Relaxed structures from a DFT study of Cd on Ba's site in BaTiO3 (R3m)

They can include metastable forms and reference structures, such as a clean host or a free molecule. Learned potentials proposed many of the starting structures, and made any amorphous part.

A periodic cell (Ba25CdO78Ti26), relaxed in r2SCAN:
130
Lattice="-2.8399 11.4772 -4.6628 -8.5196 -1.6396 -9.3255 -5.6797 6.5584 9.3255" pbc="T T T"
O -9.923 4.108 -11.562
O -9.949 9.024 -11.563
Ti -11.355 9.833 -10.641
Ba -8.523 8.192 -9.326
O -8.524 3.223 -9.232
O -9.962 5.74 -9.227
O -11.358 8.163 -9.238
O -12.81 10.674 -9.239
O -9.91 10.675 -9.238
O -7.12 10.672 -9.228
O -14.204 13.093 -9.228
Ti -8.51 1.569 -8.26
Ti -11.358 6.556 -8.251
Ti -8.527 11.47 -8.249
Ba -8.521 4.897 -7
Ba -11.357 9.836 -7.008
Ba -5.688 9.83 -6.995
O -8.517 -0.015 -6.903
O -9.974 2.456 -6.901
O -7.066 2.465 -6.894
O -11.363 4.886 -6.895
O -5.678 4.894 -6.896
O -12.804 7.393 -6.897
O -9.917 7.387 -6.893
O -7.127 7.386 -6.897
O -8.523 9.809 -6.898
O -12.755 12.311 -6.9
O -9.963 12.312 -6.895
Ti -11.352 3.263 -5.917
Ti -5.683 3.27 -5.914
Ti -8.52 8.191 -5.911
Ti -11.365 13.118 -5.91
Ba -8.517 1.633 -4.663
Ba -11.356 6.553 -4.659
Ba -5.683 6.56 -4.661
Ba -14.195 11.486 -4.658
Ba -8.52 11.472 -4.66
O -5.672 1.618 -4.56
O -9.912 4.108 -4.571
O -7.122 4.113 -4.564
O -4.228 4.12 -4.56
O -8.518 6.535 -4.561
O -12.756 9.033 -4.572
O -9.962 9.028 -4.562
O -7.051 9.046 -4.568
O -4.248 9.068 -4.572
O -11.359 11.45 -4.567
O -5.617 11.458 -4.578
O -15.624 13.99 -4.577
O -12.824 13.959 -4.569
O -9.914 13.95 -4.564
Ti -8.52 4.912 -3.581
Ti -2.834 4.921 -3.575
Ti -11.363 9.833 -3.58
Ti -5.638 9.857 -3.586
Ti -14.248 14.79 -3.595
Ba -11.365 3.281 -2.324
Ba -5.679 3.275 -2.326
Ba -14.197 8.189 -2.321
Ba -8.519 8.196 -2.328
Ba -2.836 8.21 -2.334
Ba -11.376 13.118 -2.336
Ba -5.666 13.105 -2.337
O -4.22 0.828 -2.225
O -2.828 3.242 -2.233
O -8.519 3.255 -2.236
O -9.991 5.744 -2.236
O -4.28 5.747 -2.233
O -7.077 5.754 -2.232
O -11.38 8.15 -2.237
O -5.666 8.17 -2.242
O -12.804 10.666 -2.238
O -9.917 10.665 -2.233
O -7.118 10.682 -2.242
O -4.241 10.665 -2.24
O -14.213 13.08 -2.236
O -8.525 13.091 -2.233
O -12.759 15.598 -2.234
O -12.821 5.716 -2.146
Ti -5.674 6.559 -1.251
Ti -8.519 11.472 -1.251
Ti -2.841 1.636 -1.227
Ti -11.38 6.543 -1.219
Ti -14.203 11.469 -1.25
Ba -8.525 4.916 0
Ba -2.832 4.912 0.007
Ba -11.368 9.831 -0.001
Ba -5.676 9.836 -0.002
Ba -8.523 14.748 0.005
O -1.375 2.422 0.082
O -4.268 2.461 0.101
O -11.368 4.907 0.095
O -5.676 4.886 0.097
O -12.792 7.371 0.096
O -9.92 7.39 0.099
O -7.122 7.392 0.098
O -4.237 7.385 0.096
O -8.518 9.812 0.096
O -12.759 12.305 0.097
O -9.966 12.308 0.1
O -7.081 12.312 0.099
O -11.364 14.726 0.094
Ti -5.681 3.276 1.089
Ti -8.521 8.196 1.084
Ti -11.366 13.107 1.08
Ti -5.673 13.111 1.073
Ba -11.37 6.55 2.327
Ba -5.678 6.556 2.33
Ba -8.52 11.479 2.334
O -7.123 4.11 2.426
O -4.243 4.107 2.433
O -8.518 6.535 2.429
O -9.957 9.031 2.431
O -7.074 9.033 2.432
O -5.683 11.457 2.428
O -9.914 13.968 2.434
O -7.133 13.973 2.434
O -8.533 16.422 2.484
Ti -8.53 4.913 3.407
Ti -5.677 9.843 3.412
Ti -8.521 14.752 3.44
Ba -8.521 8.197 4.667
O -7.075 5.75 4.766
O -4.285 5.752 4.778
O -5.677 8.175 4.772
O -7.123 10.679 4.761
O -8.519 13.111 4.76
Ti -5.683 6.553 5.74
O -7.094 7.364 7.134
Cd -5.799 6.502 8.94

A periodic cell (Ba11CdO36Ti12), relaxed in r2SCAN with forces of up to 0.17 eV/Å left:
60
Lattice="-5.6797 6.5584 -4.6628 2.8399 8.198 4.6628 5.6797 6.5584 -4.6628" pbc="T T T"
Ba 0.005 9.832 -6.986
O 2.832 9.888 -6.97
O -2.848 9.856 -6.935
O -1.434 12.319 -6.899
O 1.364 12.332 -6.927
O -0.02 14.765 -6.911
O 1.444 17.244 -6.892
Ti -0.029 13.117 -5.983
Ba 2.827 11.474 -4.667
O -2.947 6.602 -4.615
O 2.811 6.585 -4.592
O -1.425 9.026 -4.576
O 1.377 9.045 -4.57
O 4.246 9.048 -4.593
O -0.017 11.446 -4.572
O 1.445 13.969 -4.576
O 4.221 13.966 -4.574
O 2.831 16.412 -4.574
Ti -0.001 9.831 -3.578
Ti 5.652 9.769 -3.601
Ti 2.837 14.725 -3.569
O -1.428 5.772 -2.266
Ba -2.865 8.183 -2.341
Ba 2.833 8.184 -2.328
Ba 0.007 13.106 -2.338
O 2.834 13.107 -2.251
Ba 5.686 13.094 -2.314
O 1.374 5.767 -2.241
O -0.014 8.18 -2.233
O -1.459 10.687 -2.237
O 1.434 10.678 -2.239
O 4.213 10.672 -2.237
O -2.839 13.156 -2.188
O -1.447 15.582 -2.208
O 1.373 15.602 -2.237
O 4.295 15.604 -2.241
Ti 0 6.543 -1.241
Ti -2.845 11.428 -1.217
Ti 2.839 11.461 -1.242
Ti -0.001 16.344 -1.19
Ti 5.716 16.251 -1.15
Cd -2.506 14.509 -0.299
Ba 2.822 4.917 0.009
Ba -0.01 9.831 0.015
Ba 5.665 9.828 0.022
Ba 2.826 14.737 0.009
O 1.368 2.485 0.07
O -0.026 4.896 0.084
O 1.426 7.393 0.104
O 4.221 7.405 0.092
O 2.82 9.828 0.103
O 1.374 12.342 0.073
O 4.291 12.325 0.087
O -1.443 12.382 0.076
O 7.089 12.373 0.089
Ti 2.841 8.183 1.092
Ti 5.706 13.059 1.121
Ti 0.008 13.027 1.167
Ba 2.845 11.458 2.342
O 1.415 9.025 2.459

A periodic cell (Ba25CdO78Ti26), relaxed in r2SCAN:
130
Lattice="-2.8399 11.4772 -4.6628 -8.5196 -1.6396 -9.3255 -5.6797 6.5584 9.3255" pbc="T T T"
O -9.969 9.014 -11.553
O -9.914 4.095 -11.55
Ti -11.364 9.816 -10.63
Ba -8.524 8.174 -9.314
O -8.515 3.224 -9.226
O -9.962 5.728 -9.213
O -11.361 8.142 -9.221
O -7.118 10.647 -9.217
O -12.806 10.653 -9.224
O -9.905 10.658 -9.224
O -14.199 13.071 -9.213
Ti -8.528 1.545 -8.248
Ti -11.356 6.538 -8.237
Ti -8.514 11.446 -8.239
Ba -8.517 4.881 -6.986
Ba -11.35 9.814 -6.994
Ba -5.662 9.821 -6.972
O -8.526 -0.025 -6.891
O -9.966 2.448 -6.879
O -7.06 2.447 -6.882
O -11.357 4.868 -6.878
O -5.672 4.875 -6.88
O -12.8 7.368 -6.878
O -9.906 7.372 -6.879
O -7.117 7.368 -6.882
O -8.514 9.791 -6.885
O -12.747 12.287 -6.883
O -9.952 12.289 -6.879
Ti -11.35 3.25 -5.906
Ti -5.681 3.252 -5.905
Ti -8.502 8.178 -5.898
Ti -11.343 13.091 -5.9
Ba -8.506 11.454 -4.65
Ba -8.512 1.616 -4.646
O -9.902 4.091 -4.55
O -7.11 4.093 -4.553
Ba -11.346 6.532 -4.649
Ba -5.668 6.547 -4.644
O -12.751 9.011 -4.554
O -7.047 9.023 -4.554
O -4.249 9.062 -4.564
O -11.358 11.431 -4.551
Ba -14.189 11.459 -4.644
O -12.828 13.946 -4.556
O -15.636 13.989 -4.564
O -5.668 1.596 -4.544
O -4.22 4.102 -4.547
O -8.509 6.511 -4.545
O -9.959 9.011 -4.546
O -5.682 11.456 -4.55
O -9.925 13.927 -4.549
Ti -8.497 4.892 -3.569
Ti -2.828 4.873 -3.554
Ti -11.351 9.818 -3.571
Ti -5.62 9.858 -3.59
Ti -14.213 14.738 -3.558
Ba -11.339 3.248 -2.325
Ba -5.66 3.249 -2.309
Ba -14.186 8.162 -2.307
Ba -8.497 8.189 -2.324
Ba -2.835 8.188 -2.323
Ba -11.369 13.099 -2.318
Ba -5.674 13.093 -2.322
O -4.195 0.814 -2.216
O -8.509 3.23 -2.218
O -2.81 3.23 -2.232
O -12.782 5.699 -2.169
O -9.972 5.728 -2.211
O -7.074 5.73 -2.222
O -4.276 5.727 -2.216
O -11.366 8.135 -2.218
O -5.662 8.141 -2.219
O -9.921 10.648 -2.218
O -4.255 10.649 -2.221
O -12.803 10.654 -2.222
O -7.126 10.661 -2.212
O -14.215 13.078 -2.234
O -8.527 13.073 -2.214
O -12.769 15.579 -2.231
Ti -2.796 1.589 -1.208
Ti -11.339 6.54 -1.216
Ti -5.667 6.54 -1.241
Ti -14.201 11.433 -1.229
Ti -8.516 11.457 -1.237
Cd -13.96 4.736 -0.346
Ba -8.514 4.895 0.015
Ba -2.833 4.895 0.019
Ba -11.365 9.815 0.016
Ba -5.677 9.816 0.012
Ba -8.518 14.733 0.024
O -4.286 2.457 0.117
O -1.416 2.457 0.109
O -11.424 4.877 0.108
O -5.684 4.867 0.117
O -12.823 7.336 0.1
O -9.933 7.36 0.111
O -7.133 7.371 0.114
O -4.239 7.367 0.115
O -8.524 9.783 0.117
O -12.756 12.291 0.111
O -9.966 12.29 0.116
O -7.078 12.291 0.118
O -11.364 14.709 0.109
Ti -5.675 3.254 1.097
Ti -8.517 8.18 1.103
Ti -11.36 13.094 1.092
Ti -5.668 13.094 1.087
Ba -11.37 6.53 2.337
Ba -5.678 6.533 2.348
Ba -8.516 11.457 2.348
O -7.131 4.093 2.45
O -4.242 4.09 2.448
O -8.522 6.508 2.445
O -9.954 9.009 2.446
O -7.073 9.009 2.445
O -5.675 11.428 2.444
O -9.905 13.949 2.446
O -7.119 13.944 2.45
O -8.504 16.39 2.484
Ti -8.525 4.894 3.426
Ti -5.669 9.819 3.428
Ti -8.505 14.708 3.456
Ba -8.516 8.173 4.681
O -7.076 5.734 4.787
O -4.279 5.731 4.783
O -5.677 8.148 4.794
O -7.117 10.66 4.772
O -8.511 13.1 4.769
Ti -5.664 6.524 5.761
O -7.059 7.34 7.193

A periodic cell (Ba11CdO36Ti12), relaxed in r2SCAN with forces of up to 0.20 eV/Å left:
60
Lattice="-5.6797 6.5584 -4.6628 2.8399 8.198 4.6628 5.6797 6.5584 -4.6628" pbc="T T T"
Ba 0.005 9.848 -6.979
O -1.392 12.348 -6.9
O 1.416 12.351 -6.907
O 0.014 14.781 -6.909
O 1.461 17.238 -6.883
Ti 0.002 13.136 -5.984
Ba -2.829 11.479 -4.655
Ba 2.852 11.488 -4.659
O -2.831 6.639 -4.601
Ba 0.008 6.555 -4.649
O 2.843 6.633 -4.588
O -1.396 9.061 -4.569
O 1.406 9.062 -4.576
O 4.273 9.07 -4.587
O 0.014 11.465 -4.557
O 1.47 14 -4.565
O 4.243 13.982 -4.565
Ba 0.005 16.403 -4.629
O 2.852 16.448 -4.565
Ti 0.011 9.85 -3.58
Ti 5.687 9.785 -3.6
Ti 2.85 14.742 -3.551
O -2.836 3.349 -2.324
Ba 0.01 3.264 -2.304
O 2.849 3.351 -2.323
Ba -2.827 8.19 -2.321
Ba 2.86 8.209 -2.329
O -2.827 13.123 -2.257
Ba 0.015 13.11 -2.325
O 2.849 13.125 -2.252
Ba 5.687 13.097 -2.321
O -1.384 5.776 -2.247
O 1.416 5.782 -2.245
O 0.015 8.185 -2.229
O -1.431 10.689 -2.218
O 1.453 10.682 -2.227
O 4.23 10.689 -2.223
O -1.435 15.562 -2.172
O 1.387 15.624 -2.238
O 4.321 15.617 -2.234
Ti 0.014 6.565 -1.241
Ti -2.831 11.426 -1.217
Ti 2.846 11.475 -1.237
Ti -0.018 16.278 -1.13
Ti 5.714 16.274 -1.121
Cd -2.82 14.466 -0.356
Ba 0.009 9.84 0.032
O 1.415 2.508 0.073
O 0.013 4.906 0.102
O 1.447 7.416 0.098
O 4.246 7.431 0.088
O 2.841 9.846 0.121
O 1.386 12.356 0.075
O 4.305 12.351 0.077
O -1.44 12.463 0.066
O 7.13 12.462 0.059
Ti 2.857 8.187 1.09
Ti -0.002 13.045 1.168
Ti 5.685 13.043 1.158
O 1.462 9.002 2.515

A periodic cell (Ba25CdO78Ti26), relaxed in r2SCAN with forces of up to 0.13 eV/Å left:
130
Lattice="-2.8399 11.4772 -4.6628 -8.5196 -1.6396 -9.3255 -5.6797 6.5584 9.3255" pbc="T T T"
O -9.924 4.085 -11.543
O -9.96 9.009 -11.543
Ti -11.362 9.813 -10.625
Ba -8.525 8.166 -9.309
O -8.522 3.214 -9.213
O -9.968 5.722 -9.205
O -11.363 8.137 -9.212
O -12.811 10.65 -9.215
O -7.124 10.643 -9.207
O -9.912 10.652 -9.216
O -14.206 13.069 -9.205
Ti -8.525 1.539 -8.24
Ti -11.363 6.533 -8.232
Ti -8.528 11.438 -8.231
Ba -8.521 4.873 -6.981
Ba -11.357 9.812 -6.984
Ba -5.682 9.805 -6.971
O -8.524 -0.027 -6.878
O -9.974 2.442 -6.87
O -7.065 2.444 -6.868
O -11.363 4.862 -6.872
O -5.677 4.869 -6.874
O -12.805 7.364 -6.869
O -9.916 7.366 -6.871
O -7.129 7.361 -6.873
O -8.524 9.785 -6.876
O -12.755 12.283 -6.876
O -9.96 12.285 -6.872
Ti -11.355 3.245 -5.901
Ti -5.685 3.248 -5.898
Ti -8.52 8.167 -5.89
Ti -11.357 13.085 -5.89
Ba -8.519 1.613 -4.635
Ba -11.357 6.526 -4.64
Ba -5.677 6.538 -4.637
O -4.243 9.087 -4.564
Ba -8.519 11.448 -4.643
Ba -14.195 11.46 -4.636
O -15.642 14.008 -4.567
O -5.675 1.591 -4.534
O -9.91 4.087 -4.545
O -7.116 4.092 -4.544
O -4.225 4.101 -4.538
O -8.518 6.507 -4.538
O -12.759 9.007 -4.547
O -9.964 9.004 -4.539
O -7.047 9.019 -4.546
O -11.363 11.427 -4.544
O -5.676 11.45 -4.539
O -12.832 13.938 -4.55
O -9.924 13.924 -4.544
Ti -8.51 4.884 -3.56
Ti -11.362 9.805 -3.56
Ti -5.646 9.845 -3.572
Ti -14.231 14.76 -3.57
Ti -2.832 4.87 -3.545
Ba -11.357 3.247 -2.313
Ba -5.674 3.248 -2.304
Ba -14.196 8.154 -2.295
Ba -8.513 8.178 -2.313
Ba -2.838 8.188 -2.319
Ba -11.377 13.097 -2.317
Ba -5.676 13.088 -2.314
O -4.204 0.809 -2.204
O -8.517 3.226 -2.212
O -2.819 3.221 -2.225
O -9.988 5.722 -2.208
O -7.078 5.73 -2.215
O -4.281 5.724 -2.21
O -11.379 8.123 -2.216
O -5.662 8.143 -2.221
O -12.806 10.644 -2.217
O -9.921 10.643 -2.211
O -4.248 10.648 -2.216
O -7.123 10.652 -2.212
O -14.221 13.058 -2.221
O -8.529 13.065 -2.213
O -12.766 15.572 -2.216
O -12.808 5.675 -2.121
Ti -2.823 1.59 -1.195
Ti -11.37 6.514 -1.202
Ti -5.672 6.537 -1.235
Ti -14.207 11.433 -1.227
Ti -8.52 11.451 -1.231
Ba -8.518 4.892 0.017
Ba -2.834 4.891 0.027
Ba -11.368 9.806 0.02
Ba -5.681 9.812 0.019
Ba -8.525 14.725 0.028
O -1.406 2.44 0.115
O -4.282 2.45 0.12
O -11.369 4.884 0.124
O -5.683 4.863 0.12
O -12.806 7.352 0.117
O -9.924 7.365 0.119
O -7.128 7.37 0.117
O -4.242 7.363 0.118
O -8.522 9.784 0.122
O -12.759 12.283 0.115
O -9.968 12.284 0.118
O -7.081 12.287 0.123
O -11.366 14.701 0.117
Ti -5.682 3.252 1.106
Ti -8.523 8.172 1.105
Ti -11.366 13.085 1.096
Ti -5.673 13.091 1.091
Ba -11.37 6.53 2.346
O -8.524 6.504 2.449
Ba -5.683 6.532 2.352
Ba -8.519 11.446 2.353
O -7.131 4.088 2.451
O -4.248 4.084 2.454
O -9.958 9.006 2.455
O -7.075 9.004 2.458
O -5.679 11.425 2.452
O -9.917 13.933 2.455
O -7.128 13.936 2.458
O -8.524 16.367 2.462
Ti -8.532 4.889 3.428
Ti -5.675 9.814 3.433
Ti -8.519 14.691 3.457
Cd -8.503 17.805 4.304
Ba -8.524 8.167 4.686
O -7.085 5.731 4.788
O -4.286 5.732 4.791
O -5.683 8.143 4.811
O -7.125 10.659 4.781
O -8.519 13.107 4.774
Ti -5.681 6.51 5.763
O -7.073 7.321 7.208

A periodic cell (Ba25CdO78Ti26, charge +2), relaxed in r2SCAN with forces of up to 0.13 eV/Å left:
130
Lattice="-2.8399 11.4772 -4.6628 -8.5196 -1.6396 -9.3255 -5.6797 6.5584 9.3255" pbc="T T T"
O -9.926 4.125 -11.552
O -9.991 9.018 -11.556
Ti -11.386 9.839 -10.612
Ba -8.541 8.209 -9.314
O -8.526 3.23 -9.229
O -9.967 5.744 -9.217
O -11.351 8.156 -9.188
O -12.782 10.684 -9.213
O -9.903 10.683 -9.218
O -7.118 10.674 -9.228
O -14.2 13.087 -9.228
Ti -8.558 1.573 -8.259
Ti -11.368 6.555 -8.226
Ti -8.518 11.477 -8.248
Ba -8.536 4.889 -6.987
Ba -11.353 9.834 -6.993
Ba -5.682 9.856 -6.998
O -8.55 -0.026 -6.909
O -9.978 2.461 -6.895
O -7.07 2.464 -6.895
O -11.366 4.886 -6.885
O -5.676 4.895 -6.895
O -12.808 7.388 -6.875
O -9.905 7.385 -6.865
O -7.112 7.377 -6.887
O -8.508 9.802 -6.868
O -12.751 12.314 -6.889
O -9.961 12.314 -6.883
Ti -11.367 3.271 -5.909
Ti -5.695 3.26 -5.917
Ti -8.534 8.186 -5.897
Ti -11.356 13.108 -5.919
Ba -8.511 1.637 -4.666
O -4.497 10.447 -4.65
Ba -8.544 11.472 -4.657
O -5.67 1.624 -4.555
O -9.908 4.115 -4.56
O -7.118 4.119 -4.558
O -4.226 4.144 -4.557
Ba -5.711 6.513 -4.643
Ba -11.368 6.55 -4.649
O -12.749 9.04 -4.556
Ba -14.172 11.471 -4.637
O -11.354 11.459 -4.551
O -15.732 13.988 -4.554
O -12.883 13.97 -4.557
O -8.514 6.54 -4.54
O -9.948 9.039 -4.538
O -6.979 9.034 -4.529
O -5.594 11.439 -4.536
O -9.92 13.957 -4.546
Ti -8.522 4.908 -3.58
Ti -2.843 4.947 -3.581
Ti -11.368 9.838 -3.57
Ti -14.269 14.762 -3.559
Ti -5.853 9.807 -3.251
Ba -11.328 3.296 -2.343
Ba -5.678 3.259 -2.327
O -2.832 3.284 -2.25
Ba -14.189 8.201 -2.327
Ba -8.57 8.169 -2.289
O -5.619 8.207 -2.296
Ba -2.823 8.208 -2.257
Ba -11.41 13.138 -2.323
Ba -5.673 13.132 -2.301
O -4.21 0.846 -2.214
O -8.51 3.26 -2.221
O -12.775 5.742 -2.206
O -9.978 5.748 -2.214
O -7.069 5.771 -2.211
O -4.293 5.765 -2.213
O -11.371 8.168 -2.217
O -12.811 10.682 -2.226
O -9.926 10.684 -2.202
O -7.134 10.665 -2.232
O -14.232 13.096 -2.232
O -8.536 13.096 -2.224
O -12.788 15.605 -2.24
O -4.306 10.649 -2.084
Ti -2.8 1.699 -1.286
Ti -5.677 6.461 -1.168
Ti -11.352 6.568 -1.224
Ti -14.219 11.463 -1.236
Ti -8.636 11.537 -1.153
Cd -13.89 4.985 -0.305
Ba -8.542 4.904 0.025
Ba -2.833 4.919 0.025
Ba -11.403 9.828 0.026
Ba -8.532 14.78 0.002
O -4.28 2.428 0.124
O -1.431 2.473 0.085
O -11.466 4.89 0.094
O -5.677 4.902 0.081
O -12.856 7.315 0.084
O -9.946 7.38 0.107
O -7.133 7.403 0.094
O -4.251 7.391 0.111
O -8.539 9.808 0.109
Ba -5.691 9.828 0.097
O -12.75 12.321 0.118
O -9.939 12.312 0.108
O -7.074 12.303 0.096
O -11.363 14.718 0.113
Ti -5.682 3.243 1.109
Ti -8.536 8.199 1.102
Ti -11.422 13.136 1.126
Ti -5.647 13.099 1.061
Ba -11.394 6.55 2.339
O -7.136 4.113 2.435
O -4.253 4.111 2.428
O -8.528 6.535 2.429
Ba -5.688 6.554 2.358
O -9.961 9.028 2.433
O -7.083 9.035 2.448
O -5.678 11.449 2.44
Ba -8.532 11.462 2.35
O -7.079 13.931 2.405
O -9.911 14.022 2.525
O -8.479 16.393 2.471
Ti -8.545 4.928 3.412
Ti -5.676 9.835 3.432
Ti -8.372 14.717 3.362
Ba -8.522 8.204 4.664
O -7.08 5.759 4.775
O -4.289 5.756 4.769
O -5.69 8.185 4.779
O -7.136 10.726 4.765
O -8.561 13.197 4.786
Ti -5.682 6.556 5.759
O -7.086 7.4 7.141

A periodic cell (Ba11CdO36Ti12, charge +2), relaxed in HSE06 with forces of up to 0.18 eV/Å left:
60
Lattice="-5.6797 6.5584 -4.6628 2.8399 8.198 4.6628 5.6797 6.5584 -4.6628" pbc="T T T"
O -2.821 9.751 -6.932
O 2.884 9.774 -6.875
O -1.403 12.286 -6.892
O 1.411 12.264 -6.934
O 0.012 14.695 -6.883
Ti 0.011 13.056 -6.048
Ba 2.854 11.437 -4.716
Ba -2.834 11.457 -4.69
O -2.871 6.473 -4.602
O 2.867 6.529 -4.553
O -4.301 8.976 -4.581
O -1.396 9.002 -4.583
O 1.391 9.025 -4.564
O 4.337 8.979 -4.559
O 0.016 11.415 -4.591
O 1.503 13.934 -4.574
O 4.264 13.928 -4.583
O 2.852 16.341 -4.603
O 1.53 18.898 -4.63
O -1.476 13.947 -4.46
Ti 0.005 9.838 -3.659
Ti 5.682 9.851 -3.606
Ti 2.838 14.629 -3.589
Ti 2.707 5.065 -3.519
Ba -0.002 3.333 -2.359
Ba -2.865 8.124 -2.414
Ba 2.871 8.217 -2.367
Ba 0.017 13.121 -2.355
O 1.453 5.761 -2.27
O 1.478 10.703 -2.262
O 4.243 10.688 -2.261
O -1.456 10.753 -2.275
O 2.848 13.122 -2.286
Ba 5.663 13.109 -2.323
O 1.361 15.571 -2.269
Ba 2.861 18.02 -2.339
O -1.328 5.784 -2.223
O 0.02 8.163 -2.204
O -4.178 10.69 -2.238
O -1.479 15.518 -2.184
O 4.33 15.592 -2.248
Ti 2.815 11.493 -1.306
Ti 0.011 16.391 -1.298
Ti 5.694 16.379 -1.3
Ti -0.054 6.607 -1.248
Ti -2.787 11.204 -1.129
Cd 0.02 0.464 -0.248
Ba 0.043 9.813 -0.016
Ba 5.674 9.818 -0.042
O 2.867 9.86 0.026
Ba 2.806 14.767 -0.044
O 0.029 4.846 0.09
O -1.285 12.141 0.101
O 1.451 12.319 0.066
O 4.348 12.346 0.101
O 1.502 7.379 0.203
Ti 2.857 8.363 0.996
Ti -0.052 13.085 0.985
O 1.459 9.034 2.435
O 2.256 6.559 3.711

A periodic cell (Ba11CdO36Ti12), relaxed in HSE06 with forces of up to 0.10 eV/Å left:
60
Lattice="-5.6797 6.5584 -4.6628 2.8399 8.198 4.6628 5.6797 6.5584 -4.6628" pbc="T T T"
Ba -0.047 9.859 -6.955
O -2.803 9.797 -6.914
O 2.885 9.772 -6.904
O -1.347 12.325 -6.893
O 1.479 12.285 -6.946
O 0.048 14.786 -6.931
Ti 2.729 8.256 -5.852
Ti -3.008 8.244 -5.792
Ti -0.113 13.041 -5.781
O -2.785 6.544 -4.582
O 2.974 6.484 -4.591
Ba -0.035 6.576 -4.631
O 4.371 8.941 -4.593
O -4.18 9.034 -4.618
O 1.507 8.978 -4.645
O -1.339 9.054 -4.57
O 0.043 11.535 -4.649
Ba 2.792 11.465 -4.612
O -1.371 13.934 -4.608
O 1.511 13.971 -4.572
O 2.893 16.373 -4.566
O 1.532 18.876 -4.613
Ti 2.721 4.942 -3.483
Ti -3.014 5.048 -3.516
Ti 2.717 14.833 -3.487
Ti 5.567 9.672 -3.42
Ti -0.121 9.774 -3.397
O 4.352 10.6 -2.353
Ba -0.057 3.276 -2.295
O 1.5 5.722 -2.349
O -1.358 5.765 -2.27
Ba -2.892 8.192 -2.276
Ba 2.804 8.176 -2.316
O 0.042 8.253 -2.319
O -1.343 10.659 -2.297
O 1.503 10.677 -2.257
Ba -0.044 13.143 -2.296
O 2.898 13.063 -2.253
Ba 5.629 13.091 -2.326
O 1.501 15.539 -2.3
O -4.157 10.695 -2.22
O -2.794 13.111 -2.194
O -1.362 15.594 -2.21
O 4.342 15.562 -2.245
Ti -2.936 11.539 -1.151
Ti 2.712 11.553 -1.175
Ti -0.138 6.479 -1.083
Cd 8.088 14.608 -0.329
Ba 2.798 4.911 0.05
O 0.037 4.96 -0.022
O -1.336 7.357 0.006
Ba 5.647 9.848 0.033
Ba -0.032 9.854 0.038
O 1.504 12.268 0.013
O 1.505 7.399 0.078
O 2.883 9.788 0.092
O -1.338 12.319 0.095
O 4.354 12.295 0.075
Ti 2.762 8.243 1.107
O 1.513 8.958 2.402

A periodic cell (Ba11CdO36Ti12, charge +1, net moment 1 μB), relaxed in HSE06 with forces of up to 0.13 eV/Å left:
60
Lattice="-5.6797 6.5584 -4.6628 2.8399 8.198 4.6628 5.6797 6.5584 -4.6628" pbc="T T T"
O 1.5 12.296 -6.959
O 0.011 14.743 -6.953
O -2.795 9.835 -6.913
O 2.865 9.755 -6.902
Ba -0.023 9.867 -6.944
O -1.352 12.308 -6.937
O 1.523 17.236 -6.877
Ti -3.017 8.247 -5.752
Ti 2.742 8.27 -5.846
Ti 0.021 13.191 -5.637
O -0.022 11.564 -4.739
O -2.79 6.557 -4.594
Ba -0.046 6.564 -4.616
O -4.185 9.031 -4.616
O -1.348 9.039 -4.577
O 1.51 8.954 -4.649
O 4.351 8.967 -4.61
Ba 2.796 11.462 -4.609
O 1.446 13.942 -4.615
O -1.36 13.953 -4.604
O 2.904 16.335 -4.554
O 1.512 18.811 -4.607
O 3.077 6.467 -4.521
Ti 2.683 4.895 -3.465
Ti -3.027 5.056 -3.51
Ti -0.129 9.745 -3.377
Ti 5.543 9.692 -3.431
Ti 2.77 14.861 -3.429
O 4.343 10.588 -2.351
Ba -0.067 3.276 -2.303
O -1.36 5.747 -2.267
O 1.486 5.718 -2.339
Ba -2.885 8.203 -2.267
O 0.026 8.239 -2.318
Ba 2.787 8.184 -2.301
O -1.335 10.652 -2.314
O 1.483 10.673 -2.292
Ba -0.054 13.145 -2.254
O 2.881 13.054 -2.274
Ba 5.637 13.082 -2.315
O 1.51 15.525 -2.323
O -2.805 13.116 -2.179
O 4.318 15.524 -2.243
O -1.368 15.607 -2.194
Ti 2.694 11.551 -1.187
Ti -0.149 6.456 -1.074
Ti -2.953 11.547 -1.129
Cd 8.149 14.631 -0.369
O 0.034 4.933 0
O -1.345 7.331 0.009
Ba -0.032 9.849 0.034
O 1.49 12.258 -0.009
Ba 2.791 4.915 0.095
O 1.504 7.391 0.084
O 2.871 9.789 0.085
Ba 5.647 9.876 0.05
O -1.353 12.316 0.095
O 4.328 12.305 0.056
Ti 2.738 8.26 1.112
O 1.493 8.968 2.394

A periodic cell (Ba11CdO36Ti12, charge +4), relaxed in HSE06 with forces of up to 0.17 eV/Å left:
60
Lattice="-5.6797 6.5584 -4.6628 2.8399 8.198 4.6628 5.6797 6.5584 -4.6628" pbc="T T T"
O -1.405 12.239 -6.912
O 1.412 12.24 -6.948
O -0.007 14.651 -6.909
O 1.425 17.234 -6.947
Ti 0.032 13.017 -6.08
O 1.748 18.957 -4.76
Ba 2.841 11.415 -4.717
Ba -2.823 11.452 -4.724
O 2.836 16.287 -4.655
O -2.855 6.495 -4.583
O 2.896 6.543 -4.553
O -1.376 8.999 -4.595
O 1.401 9.007 -4.6
O 4.308 9.038 -4.598
O 0.005 11.403 -4.602
O 1.473 13.901 -4.573
O 4.248 13.895 -4.613
Ti 0.002 9.837 -3.68
Ti 5.675 9.899 -3.636
Ti 2.782 14.557 -3.552
Ti -2.661 5.053 -3.495
Ti 2.701 5.109 -3.461
Ba 0.027 3.353 -2.364
Ba -2.874 8.096 -2.432
Ba 2.883 8.217 -2.382
O -1.41 5.734 -2.308
O 1.443 5.758 -2.281
O -1.455 10.687 -2.302
O 1.475 10.685 -2.254
O 4.224 10.687 -2.257
Ba -0.002 13.107 -2.344
O 2.849 13.114 -2.284
Ba 5.639 13.131 -2.285
O 1.379 15.543 -2.298
O 4.339 15.569 -2.261
O 0.04 17.931 -2.271
O 5.675 17.942 -2.306
Ba 2.837 17.981 -2.32
O 0.004 8.142 -2.192
O -1.475 15.548 -2.196
Ti 2.825 11.441 -1.325
Ti 0.017 16.382 -1.314
Ti 5.653 16.392 -1.298
Ti -2.848 11.009 -1.212
Ti 0.004 6.715 -1.122
O -2.757 13.132 -0.497
Cd -0.018 0.659 -0.196
Ba 5.622 9.757 -0.023
Ba 0.019 9.85 0.006
O 2.835 9.876 0.048
O -1.643 12.35 -0.049
Ba 2.856 14.783 -0.035
O 1.379 2.469 0.075
O 0.014 4.881 0.08
O 1.384 7.396 0.119
O 1.333 12.313 0.062
O 4.431 12.326 0.089
O 4.097 7.382 0.257
Ti 2.81 8.39 1.03
O 1.483 8.93 2.473
